Comparing methods with experiment: formation energy

NaAs (P212121)
- calculated, r²SCAN: -0.512 eV/atom
- calculated, HSEsol: -0.442 eV/atom
- calculated, r²SCAN+rVV10: -0.503 eV/atom
- calculated, HSE: -0.438 eV/atom
- calculated, GGA-PBEsol: -0.362 eV/atom
- calculated, SevenNet-0 (machine-learned potential): -0.388 eV/atom
- experiment: -96.2 kJ/mol, or -0.499 eV/atom (formation enthalpy, single crystal, 298.15 K)

pyrochlore Gd2Ti2O7
- calculated, HSE: -3.439 eV/atom
- calculated, r²SCAN: -3.59 eV/atom
- calculated, PBE+U: -3.724 eV/atom
- calculated, r²SCAN+U: -3.621 eV/atom
- experiment: -3823 kJ/mol, or -3.602 eV/atom (formation enthalpy, high-temperature oxide melt solution calorimetry)

Cs2UCl6 (P-3m1)
- calculated, r²SCAN: -2.289 eV/atom
- calculated, GGA-PBEsol: -1.946 eV/atom
- calculated, PET-OMat-S (machine-learned potential): -2.141 eV/atom
- calculated, r²SCAN+U: -2.285 eV/atom
- calculated, r²SCAN+rVV10: -2.379 eV/atom
- experiment: -476.7 kcal/mol, or -2.297 eV/atom (formation enthalpy, 298 K, solution calorimetry)
- experiment: -1994 kJ/mol, or -2.296 eV/atom (formation enthalpy, 298 K, solution calorimetry in hydrochloric acid)

Mn3B4 (Immm)
- calculated, r²SCAN0: -0.082 eV/atom
- calculated, HSE: -0.114 eV/atom
- calculated, DFT-LDA: -0.402 eV/atom
- calculated, GGA-PBEsol: -0.455 eV/atom
- calculated, GGA-PBE: -0.401 eV/atom
- calculated, PBE0: -0.118 eV/atom
- calculated, vdW-DF3-opt2: -0.418 eV/atom
- calculated, r²SCAN: -0.393 eV/atom
- experiment: -236.4 kJ/mol, or -0.35 eV/atom (formation enthalpy, orthorhombic, 298 K)